Simulation summary

When the rhombohedral Al2B3P4As(11-20) surface (#160) (5.2 Å thick film) is calculated with DFT (r2SCAN), the average distance from each atom to its closest neighbor is 2.043 Å and the distance between the top and bottom atomic planes of the slab is 4.486 Å.
We ran MACE-MPA-0 (machine-learned potential) on O at the S position (O_S) (6-fold site) in hexagonal Nb3S4 (#176) (1 of 16 replaced) and found that its substitution energy E_sub is -0.72 eV.
When an isolated sheet of monoclinic Ga2Se5 (#12) (layer count 1) is calculated with HSE12s, the electron affinity is 3.73 eV.
When Ge at the Sn position (Ge_Sn) (site 5 of 5) in rhombohedral Zr4NbNi5Sn5 (#160) (1 of 15 replaced) is calculated with rev-vdW-DF2, the DOS near EF (about ±0.4 eV) is 0.315 states/eV per atom.
When hexagonal Sc3Sn3Si2 (#189) is calculated with DFT-PBEsol, the formation enthalpy is -0.54 eV atom⁻¹.
We ran SevenNet-l3i5 (machine-learned potential) on Mg2AuAg (Fm-3m) and found that its volume is 18.2 A^3/atom.
When the monoclinic Zr2S3(010) surface (#12) (21.4 Å thick film) is calculated with DFT (LDA), the WF is 4.40 eV.
We ran DFT (r2SCAN) on the (001) surface of Hf3Zr2Ti2N7 (C2/m) (13.9 Å film) and found that its WF is 2.39 eV.
When orthorhombic Sn (#63) is calculated with GFN1-xTB (tight binding), the Voigt–Reuss–Hill shear modulus is 13.32 GPa, the Young's modulus (Voigt–Reuss–Hill average) is 36.61 GPa, the VRH Poisson's ratio is 0.375, the empirically predicted hardness HV is 2.011 GPa, the isotropic aggregate VP is 3.540 km/s and the shear sound speed (polycrystalline) is 1.585 km/s. In the lab, Sn (I41/amd) shows a Vickers hardness of 5 kgf/mm² (typical value), a longitudinal speed of sound of 3.32 km/s (293 K, isotropic solid) and a transverse speed of sound of 1.67 km/s (polycrystal, 295 K). In the lab, Sn (body-centred tetragonal, I41/amd) shows a Young's modulus of 55 GPa. In the lab, Sn (tetragonal, I41/amd) shows a shear modulus of 18 GPa (298 K) and a Poisson's ratio of 0.33 (298 K).
We ran DFT (r2SCAN) on the monoclinic Zr3Ta2C5(100) surface (#12) (18.7 Å thick film) and found that its average distance from each atom to its closest neighbor is 2.204 Å, its distance between the top and bottom atomic planes of the slab is 17.56 Å and its minimum distance between any two atoms is 2.031 Å.
When hexagonal SnZnS2 (#186) is calculated with r2SCAN+rVV10, the computed band-gap energy is 0.61 eV.
We ran DFT (r2SCAN) on the orthorhombic Ti5Ge(100) surface (#65) (3.9 Å thick film) and found that its average distance from each atom to its closest neighbor is 2.661 Å, its distance between the top and bottom atomic planes of the slab is 2.085 Å and its minimum distance between any two atoms is 2.659 Å.
When WAl (Fd-3m) is calculated with HSE03, the computed band-gap energy is 0.00 eV.
We ran PBEsol+DMFT on the (001) surface of TaV5W6 (Immm) (13.0 Å film) and found that its maximum long-time d-shell magnetic moment in the paramagnetic phase is 0.316 μB, its largest instantaneous d-electron local moment is 1.907 μB and its m*/m_band is 1.152.
When the (101) surface of WMo4Si3 (I4/mcm) (4.4 Å film) is calculated with DFT-PBEsol, the DOS near EF (about ±0.2 eV) is 0.833 states/eV per atom.
When a neutral O vacancy (site 1 of 6) in NbVO5 (C2) (28-atom cell, from the pure elements) is calculated with hybrid DFT (HSE06) (remark: doubtful: it includes the strain energy of another functional's geometry), the ΔEf is 5.14 eV.